Calculated properties

HSE06 hybrid DFT gives the rubidium scandium indium chloride RbScIn2Cl6 (space group R3, No. 146) an atomic volume of 34 Å³/atom.

DFT (PBEsol) gives LaPdSi (space group P-6m2) (+2.4% uniaxial strain along [1-100], other dimensions held) a lowest zone-center optical phonon frequency (negative if imaginary) of 96.64 cm⁻¹.

MACE-MPA-0 (machine-learned potential) gives the scandium yttrium nitride Sc5YN6 (space group P2/m, No. 10) a lowest zone-center optical phonon frequency (negative if imaginary) of 154.9 cm⁻¹.

r2SCAN meta-GGA gives Ta2V4AsP5 (space group Cm, No. 8) a mean V–neighbor distance (6 nearest neighbors) of 2.429 Å.

OFR2 gives osmium disilicide (space group Fm-3m, No. 225) an atomic volume of 15 Å³/atom.

r2SCAN+SOC predicts that the W-Ag compound W4Ag (space group I4/mmm, No. 139) has a D(E) averaged from about 0.2 eV below to about 0.2 eV above EF of 0.747 states/eV per atom.

DFT (PBEsol) predicts that ordered MgS0.4Te0.6 (space group I-4m2, No. 119) (remark: without LO-TO splitting) has a highest-frequency Γ mode without LO–TO splitting of 331 cm⁻¹.

DFT-LDA gives dicobalt nitride (space group Pnnm, No. 58) ((001)-plane biaxial strain: +2.4%, cell clamped out of plane) a calculated band gap Eg of 0.0 eV.

r2SCAN+rVV10 gives ScMnAsO (space group P4/nmm, No. 129) (+1% biaxial strain parallel to (001)) a magnetic moment of 0.9 μ_B/atom.

r2SCAN+D3(BJ)-ATM gives Ba2SrO3 (space group Immm) (+1.5% uniaxial strain along [010]) a ⟨ε∞⟩ of 3.786 and a directionally averaged long-wavelength refractive index of 1.946.

In experiments on SiS2 (bulk chain structure of edge-sharing tetrahedra, Ibam) at ambient pressure, the highest zone-centre phonon is 630 cm⁻¹ (Raman). HSE06 hybrid DFT gives silicon disulfide (space group P3221, No. 154) (pressure: 1.5 GPa) (remark: without LO-TO splitting) a highest-frequency Γ mode without LO–TO splitting of 563 cm⁻¹.

r2SCAN meta-GGA predicts that BaMgIn3 (space group I-4m2) (+1% biaxial strain in the (001) plane, other dimensions held) (remark: without LO-TO splitting) has a highest-frequency Γ mode without LO–TO splitting of 186 cm⁻¹.

DFT-LDA predicts that Hf2MoAg (space group Fm-3m) has an elastic tensor component C44 of 73.45 GPa, a Hill-averaged Poisson ratio of 0.344, a longitudinal wave speed cL in a polycrystal of 4.348 km s⁻¹, a S-wave velocity of the polycrystalline material of 2.122 km s⁻¹ and a Debye temperature ΘD from the average sound velocity of 272.5 K.

Stillinger-Weber (force field) predicts that Cd2Hg2ZnS5 (space group R3m) (-1.5% biaxial strain in the (0001) plane) has an atomic volume of 23 Å³/atom.

r2SCAN meta-GGA predicts that the gold silver indium oxide AuAgIn2O4 (space group P-6m2, No. 187) (pressure: 4 GPa) has an atomic volume of 14 Å³/atom.

r2SCAN meta-GGA gives ScGa5N6 (space group P-4m2) an atomic volume of 12 Å³/atom.

HSE06 hybrid DFT predicts that InGa3PSb3 (space group Pmm2, No. 25) has a calculated band gap Eg of 0.7 eV.

DFT-LDA gives ordered ZnS0.2Te0.8 (space group I-4, No. 82) an elastic tensor component C13 of 47.92 GPa, an elastic tensor component C33 of 84.27 GPa, an elastic tensor component C44 of 37.73 GPa, a Hill-averaged Poisson ratio of 0.297, a longitudinal wave speed cL in a polycrystal of 4.146 km s⁻¹ and a S-wave velocity of the polycrystalline material of 2.228 km s⁻¹.

DFT (PBEsol) predicts that Cd2AgGaTe4 (space group I-42m) (remark: without LO-TO splitting) has a highest-frequency Γ mode without LO–TO splitting of 195 cm⁻¹.

BEEF-vdW gives CuPt-ordered In0.5Al0.5P (space group R3m, No. 160) (pressure: 3 GPa) an atomic volume of 23 Å³/atom.

TM predicts that Pb5SSe3Te (space group R3m, No. 160) (remark: doubtful) has a hole effective mass (harmonic mean over directions) of 0.147 m0.

HSE06 hybrid DFT predicts that LiScSn2O6 (space group R3) (-1.2% uniaxial strain along [0001]) has a mean lateral strain ε_lat of 0.299 %.

GW (G0W0@r2SCAN) predicts that InGa2P2As (space group I-4m2) has a calculated lowest direct bandgap of 1.683 eV.

MACE-MPA-0 (machine-learned potential) gives the aluminum rhodium nickel carbide AlRh2NiC (space group P4/mmm, No. 123) (remark: without LO-TO splitting) a highest-frequency Γ mode without LO–TO splitting of 503 cm⁻¹.

r2SCAN+D3(BJ) predicts that SnPt3S4Se2Te2 (space group Cm, No. 8) has a mass per unit volume of 7.678 g/cm3, a mean nearest-neighbour (NN) spacing of 2.491 Å, a unit-cell parameter a of 11.17 Å, a cell parameter along the b axis of 7.483 Å, a unit cell dimension c of 8.494 Å and a conventional unit-cell parameter β of 130.6 °.

r2SCAN meta-GGA gives the Ir-Ag-Cu compound IrAgCu2 (space group P4/mmm, No. 123) (pressure: 5 GPa) (remark: without LO-TO splitting) a highest-frequency Γ mode without LO–TO splitting of 238 cm⁻¹.

r2SCAN meta-GGA predicts that beryllium sulfide (space group P42/mnm, No. 136) has an elastic tensor component C33 of 199.3 GPa, an elastic tensor component C44 of 56.42 GPa, a Hill-averaged Poisson ratio of 0.271, a longitudinal wave speed cL in a polycrystal of 8.290 km s⁻¹, a S-wave velocity of the polycrystalline material of 4.645 km s⁻¹ and a Debye temperature ΘD from the average sound velocity of 622.3 K.

HSE06 hybrid DFT gives Ge2Sn7C (space group R3m, No. 160) a calculated band gap Eg of 0.0 eV.

DFT-LDA predicts that Cu4P (space group I4/m) has a formation energy per atom of 0.0 eV atom⁻¹.

DFT (PBEsol) gives the La-Ni-Ga compound LaNiGa3 (space group I4mm, No. 107) an atomic volume of 18 Å³/atom.

SOGGA predicts that PtNiGeSi (space group Pmm2, No. 25) (pressure: 5 GPa) has a D(E) averaged from about 0.2 eV below to about 0.2 eV above EF of 0.244 states/eV per atom and an average electron speed at the Fermi level of 6.314 10⁵ m/s.

HSE06 hybrid DFT predicts that SiGeN2O (space group P1, No. 1) has a calculated band gap Eg of 5.2 eV.